Simulation summary

GaAl2NAs2 (space group No. 44) | DFT-PBE | calculated bandgap 0.00 eV
In2GaAl3P6 (space group P31m) | DFT-PBE | mass density 3.474 g/cm³ | nearest-neighbor distance averaged over all atoms 2.408 angstrom | lattice parameter along the a axis 6.907 angstrom | lattice parameter c 6.551 angstrom | average distance between Ga and its 4 nearest neighbours 2.368 angstrom | average distance between In and its 4 nearest neighbours 2.546 angstrom
monoclinic NaN3 (100) surface, d_slab = 8.9 Å | DFT (LDA) (remark: doubtful: it includes the strain energy of another functional's geometry) | γ_surf 0.25 J m⁻²
K2AlF5 (space group No. 123) | DFT-PBEsol | average volume per atom 16.1 Å^3/atom [measured: volume = 16.45 Å³/atom (diffraction)]
Ti3Ni3GeSi2 (space group P-6) | MACE-MPA-0 (machine-learned potential) | modulus of rigidity (Hill average) 78.99 GPa | Young's modulus E in the Hill approximation 204.7 GPa | c11 238.6 GPa | c12 105.2 GPa | c13 142.3 GPa | c33 257.2 GPa
MgAlB4 (space group No. 71), substitutional mercury impurity at the aluminum site (HgAl), sublattice concentration 1/4 | AM05 | electronic DOS in a window of about ±0.4 eV centered on the Fermi energy 0.177 states/eV per atom
HfSnSe3S (space group P1) | DFT-PBEsol | energy relative to the composition-weighted average of HfSnS4 and HfSnSe4 in their Pc forms 8.895 meV/atom
Cs3Rb3Cl3I2Br (space group No. 35) | DFT-PBEsol | modulus of rigidity (Hill average) 7.84 GPa | Young's modulus E in the Hill approximation 20.21 GPa | frequency of the highest optical mode at Γ in the computed cell 114.2 cm⁻¹ | energy relative to the composition-weighted average of CsRbClBr and CsRbClI in their P4mm forms 4.475 meV/atom
spinel Mg2GeO4, neutral magnesium monovacancy (VMg), 28-atom simulation cell, with respect to the elemental phases | BLYP+D3 (remark: doubtful: it includes the strain energy of another functional's geometry) | E_form 9.42 eV
Ba2SrZr2SnO9 (space group No. 65), substitutional chlorine impurity at the oxygen site (ClO) (site 2 of 4), sublattice concentration 1/18 | optB86b-vdW (remark: doubtful) | total magnetization of the cell 0.316 μB | highest spin moment of any atom 0.069 μB
HfSiSe (space group No. 129), neutral selenium monovacancy (VSe), 24-atom simulation cell, with respect to the elemental phases | DFT-PBEsol (remark: doubtful: it includes the strain energy of another functional's geometry) | E_form 3.99 eV
MoO3 (space group No. 129) | DFT-PBE | average volume per atom 14.7 Å^3/atom [measured: MoO3 (Pnma): volume = 12.69 Å³/atom (diffraction)]
zinc-blende AlAs (space group No. 216), substitutional zinc impurity at the aluminum site (ZnAl), sublattice concentration 1/16 | DFT-r2SCAN (remark: doubtful) | substitution energy 1.40 eV
sinoite (Si2N2O), (010) surface plane, d_slab = 5.5 Å | DFT-PBE | E_vac − E_CBM 3.80 eV
ε-FeSi, substitutional boron impurity at the silicon site (BSi), sublattice concentration 1/16 | DFT-r2SCAN (remark: doubtful: the moment doesn't fit the electron count, so bands are partly filled on this k-mesh) | total magnetization of the cell 17.12 μB | highest spin moment of any atom 1.997 μB
cubic LaAlO3 | DFT-PBE | lattice parameter along the a axis 3.811 angstrom | mass density 6.418 g/cm³ | nearest-neighbor distance averaged over all atoms 2.063 angstrom | average distance between La and its 12 nearest neighbours 2.695 angstrom [measured: a = 3.792 Å (cubic, cubic cell); LaAlO3 (rhombohedral perovskite, R-3c): density = 6.51 g/cm³]
TiTaCN (space group R3m), neutral Ta vacancy, 28-atom cell, from the pure elements | DFT-PBEsol | E_form 3.25 eV
FeCoB2 (100) surface (space group No. 31), d_slab = 9.0 Å | DFT-PBE | workfunction 5.01 eV
ScAlN2 (11-20) surface (space group No. 156), d_slab = 10.0 Å | DFT (LDA) | E_vac − E_CBM 2.29 eV
FeAl2B6 (space group No. 166) | SevenNet-0 (machine-learned potential) | c44 20.42 GPa | polycrystalline Poisson's ratio ν (Hill average) 0.369
Ge2SnSiO8 (space group No. 1) | DFT-PBE | average distance between Sn and its 4 nearest neighbours 1.963 angstrom
Pb5S4Se (space group No. 12), neutral lead monovacancy (VPb) (site 1 of 3), 30-atom simulation cell, with respect to the elemental phases | PET-OMAD-S (machine-learned potential) | E_form 1.76 eV
Hf5NbCN5 (space group No. 156), substitutional zirconium impurity at the hafnium site (ZrHf) (site 4 of 5), sublattice concentration 1/15 | SevenNet-l3i5 (machine-learned potential) | substitution energy 0.13 eV
fluorite-type PtAl2 (space group Fm-3m), (111) surface, 10.2 Å film | DFT-PBEsol | nearest-neighbor distance averaged over all atoms 2.516 angstrom | z_max − z_min of the slab's atomic positions 8.062 angstrom | shortest interatomic distance 2.496 angstrom